First-principles data

At the SevenNet-0 (machine-learned potential) level, a (010)-oriented surface of Zn2SSe (space group Pmc2_1) (13.7 Å film) shows a surface energy per unit area of 0.3 J/m2. According to DFT-PBEsol, a neutral O_{i} center in rutile-type NiF2 (24-atom cell) has a total spin moment per cell of 0.000 μB and a maximum site-projected spin moment of 1.601 μB. At the DFT-PBEsol level, a (11-20)-oriented surface of GaInAsSb (space group R3m) (4.4 Å film) shows an ionization energy of 5.0 eV. At the DFT-PBEsol level, ZrTiO4 (space group C2/m) shows a V/N of 13 A^3/atom. At the optB88-vdW level, a (100)-oriented slab of NaGa4 (about 8 Å thick, with In for the outermost Ga) (remark: doubtful) shows a density of states N(E) averaged over approximately E_F ± 0.2 eV of 0.307 states/eV per atom. At the DFT-PBEsol level, Sn3GeO8 (space group Cmmm) shows a theoretical widest band gap in the vicinity of the Fermi level of 0.940 eV and a theoretical energy separation between the highest filled and lowest empty states of 0.940 eV. According to DFT-PBEsol, WMo3 (space group C2/m) has a density of states N(E) averaged over approximately E_F ± 0.2 eV of 0.559 states/eV per atom. According to DFT-PBE, Cd substituting for Y in LaYO3 (space group P3m1) (1 in 6) (remark: doubtful: it includes the strain energy of another functional's geometry) has a ΔE_sub of 7.9 eV. At the PBE0@PBE level, the (10-10) surface of wurtzite CdS (space group P63mc) (10.7 Å film) shows an ionization energy of 6.9 eV. When CdS (P63mc) is measured, the ionisation energy is 7.26 eV (photoemission). At the PET-OMAD-S+D3(BJ) (machine-learned potential) level, Ga4Al2PN5 (space group C2) shows a Hill-averaged shear modulus G_H of 83.70 GPa, an aggregate Young's modulus Y (VRH) of 214.8 GPa, a maximum phonon frequency at Γ (simulation cell) of 668.9 cm^-1, a ΔH_mix relative to Ga2AlN3 (I-4m2) and Ga2AlP3 (I-4m2) of 156.5 meV per atom, a ν_H of 0.283 and a H_V (empirical estimate) of 12.64 GPa. According to MACE-MPA-0 (machine-learned potential), a (001)-oriented surface of MnS2 (space group Pa-3) (5.4 Å film) has a surface energy per unit area of 0.7 J/m2. At the DFT-PBEsol level, a free-standing 2D crystal of HAlO2 shows a unit-cell edge length a of 2.890 angstrom, a b-axis lattice constant of 3.674 angstrom and a thickness excluding van der Waals radii of 5.276 angstrom.